Calculated properties

HfMoWN3 (Imm2), at 5 GPa by HSEsol → N(E) within ~0.2 eV of EF 0.367 states/eV per atom
F1 Mg6 N1 Si2 (Fm-3m, No. 225), biaxially strained by -0.8% in the (111) plane by HSE06 → computed band gap 0.00 eV
MgMnSe2 (P-4m2), -1% biaxial strain in the (001) plane by HSE06 → reciprocal of the direction-averaged inverse hole effective mass 0.431 m_0, largest local magnetic moment (spin contribution) 4.490 Bohr magnetons
tungsten(IV) selenide (WSe2) (P-6m2, No. 187), (0001) in-plane biaxial strain of +3%, no out-of-plane cell relaxation by DD-RSH-CAM → computed band gap 1.39 eV [observed: WSe2 (phase not stated): band gap 1.2 eV (indirect, bulk, p-type)]
Ge3 S1 Se2 Sn1 Te1 (Aem2, No. 39) by PBEsol (remark: doubtful: the cells may differ in a second way, such as a distortion that only some of them made, so their differences needn't come from the stated change) → energy difference ΔE with respect to the Pm arrangement having 62% dissimilar-atom pairs 11.67 meV per atom
B2PN (Cmm2), Pmm2 order with 67% unlike pairs by rev-vdW-DF2 → V/N 12.7 Å^3/atom
O6 Pb2 Zr1 (P-3m1, No. 164) by HSE06 → computed band gap 0.91 eV
Co4 Cu1 Ti1 (F-43m, No. 216) by TM (remark: doubtful) → total magnetic moment per atom 0.75 μ_B/atom
O6 Sr2 V1 Y1 (P21/c, No. 14), pressure: 8 GPa by PBEsol (remark: doubtful) → reciprocal of the direction-averaged inverse hole effective mass 3.793 m_0
Au1 Cd4 (I4/m, No. 87) by PBEsol (remark: without LO-TO splitting) → top zone-centre optical mode 131 cm-1
wurtzite cadmium(II) oxide (P63mc, No. 186), ε_[11-20] = +1%, uniaxial by PBEsol → mean lateral strain ε_lat -0.478 %
Mo9 Nb2 Ti1 (Immm, No. 71) by HSE06 → enthalpy of formation -0.11 eV per atom
Hf1 O6 Ta1 V1 (P42nm, No. 102) by HSE06 → computed band gap 2.90 eV
Bi2 Sb1 Se4 (Imma, No. 74), lattice fixed to that of Bi2SbTe4 by LDA → N(E) within ~0.4 eV of EF 0.413 states/eV per atom
α-chromium metal, biaxially strained by +1% in the (001) plane by PBEsol → N(E) within ~0.2 eV of EF 0.706 states/eV per atom, average Fermi velocity 5.197 10⁵ m/s, strain energy Es 3.352 meV per atom, mean in-plane stress (negative in compression) 5.615 GPa
Ba1 Ir1 O6 Rh1 (P312, No. 149), pressure: 2 GPa by r²SCAN → relative volume change -2.322 %
Bi2 P2 Ti3 Zr1 (P3m1, No. 156) by PET-MAD-S 1.6 (machine-learned potential) (remark: without LO-TO splitting) → top zone-centre optical mode 392 cm-1
Cu4 Hf3 Nb1 (P4/mmm, No. 123) by WC (remark: doubtful) → total magnetic moment per atom 0.06 μ_B/atom
Ag2 Cu7 (Immm, No. 71) by MACE-MPA-0 (machine-learned potential) → V/N 13.5 Å^3/atom
Ti12FeCo3 (C2/m), -1% biaxial strain in the (001) plane by r²SCAN → maximum distance from Fe to its first-shell neighbors 2.700 angstrom, perpendicular strain ε⊥ along the (001) normal 0.937 %
Ga1 In1 K2 Te4 (I-4, No. 82), ordered I-4 structure with 33% unlike-atom pairs by HSE06 → enthalpy of formation -0.79 eV per atom
ZnS (P3m1) by r2SCANh+SOC → V/N 19.6 Å^3/atom [observed: ZnS (8-layer polytype, P63mc): volume 19.71 Å³/atom (diffraction)]
Al3 Co4 Ni2 (P-3m1, No. 164), lattice fixed to that of Ti2Co4Al3 by HSEsol → computed band gap 0.00 eV
Co1 Hf4 P1 (P4/mcc, No. 124), ε_[001] = -0.75%, uniaxial by LAK → N(E) within ~0.4 eV of EF 0.823 states/eV per atom